| crystal | symmetry | functional | volume per atom [Å^3/atom] | experimental value |
|---|---|---|---|---|
| MoMnSb | F-43m | r2SCAN meta-GGA | 17.0 | - |
| BaNdGaO4 | P212121 | r2SCAN meta-GGA | 14.8 | volume = 14.85 Å³/atom (diffraction) |
| Ag2Cl13 | P-1 | r2SCAN+rVV10 | 26.2 | - |
| SrNiAgGe2 | I-4m2 | r2SCAN meta-GGA | 19.5 | - |
| AuAs3 | Pmm2 | r2SCAN meta-GGA | 20.0 | - |
| Y3Mg3Rh2Au | P-62m | r2SCAN meta-GGA | 21.2 | - |
| C14H18O2 | P-1 | r2SCAN+rVV10 | 7.8 | - |
| BaSr2Ag | Cmcm | r2SCAN meta-GGA | 45.9 | - |
| CaLa2RuC4 | C2/m | r2SCAN meta-GGA | 16.9 | - |
| Hf6Fe5Co | Immm | r2SCAN meta-GGA | 15.5 | - |
| FeSb2O3Br2 | P-1 | r2SCAN+U+rVV10 | 20.5 | - |
| LaPdCuAs2 | I-4m2 | r2SCAN meta-GGA | 19.2 | - |
| C8H11N5 | P-1 | r2SCAN+rVV10 | 9.0 | volume = 9.57 Å³/atom (173 K, diffraction) |
| CaLaMn2O6 | P21/m | r2SCAN+U | 11.3 | - |
| HfNiSb | F-43m | r2SCAN meta-GGA | 18.7 | - |
| Y4FeTe | Pnma | r2SCAN meta-GGA | 27.0 | - |